First-principles data

PET-MAD-S 1.6+D3(BJ) (machine-learned potential) predicts that ordered Mg0.25Cd0.25Zn0.5Te (#6) (remark: without LO-TO splitting) has a maximum zone-center phonon frequency (no LO-TO splitting) of 271 cm-1. Stillinger-Weber (force field) gives ordered Cd0.5Zn0.5S (#160) (biaxial ε_∥ = -1%, (10-10) plane) (remark: without LO-TO splitting) a maximum zone-center phonon frequency (no LO-TO splitting) of 458 cm-1. PBEsol gives CrRh3 (#221) (remark: without LO-TO splitting) a maximum zone-center phonon frequency (no LO-TO splitting) of 236 cm-1. GFN1-xTB (tight binding) predicts that NbWSSe3 (#156) (remark: without LO-TO splitting) has a maximum zone-center phonon frequency (no LO-TO splitting) of 329 cm-1. PBE gives lonsdaleite (carbon) (#194) (remark: without LO-TO splitting) a maximum zone-center phonon frequency (no LO-TO splitting) of 1295 cm-1. When C (diamond, Fd-3m) is measured, the highest zone-centre phonon is 1331 cm⁻¹ (Raman). PBEsol gives Cr3InN (Pm-3m) (remark: without LO-TO splitting) a maximum zone-center phonon frequency (no LO-TO splitting) of 591 cm-1. SevenNet-0 (machine-learned potential) gives ordered PbHf0.5Zr0.5O3 (#123) (remark: without LO-TO splitting) a maximum zone-center phonon frequency (no LO-TO splitting) of 737 cm-1. PET-OMat-S+D3(BJ) (machine-learned potential) predicts that MgCaCl2Br2 (#8) (remark: without LO-TO splitting) has a maximum zone-center phonon frequency (no LO-TO splitting) of 286 cm-1. PET-OMAD-S (machine-learned potential) predicts that Hf2W5N7 (#12) (remark: without LO-TO splitting) has a maximum zone-center phonon frequency (no LO-TO splitting) of 667 cm-1. LDA predicts that silicon(IV) oxide (SiO2) (#152) (remark: without LO-TO splitting) has a maximum zone-center phonon frequency (no LO-TO splitting) of 1146 cm-1. When it is measured, the highest zone-centre phonon is 1157 cm⁻¹ (1.5 K, infrared reflectivity fit). CHGNet 0.3.0 (machine-learned potential) predicts that cobaltous carbonate (CoCO3) (#167) ([0001] axis strained uniaxially by -1.5%) (remark: without LO-TO splitting) has a maximum zone-center phonon frequency (no LO-TO splitting) of 1086 cm-1. PET-OMat-S (machine-learned potential) gives AgCuNiAl (#216) (remark: without LO-TO splitting) a maximum zone-center phonon frequency (no LO-TO splitting) of 266 cm-1.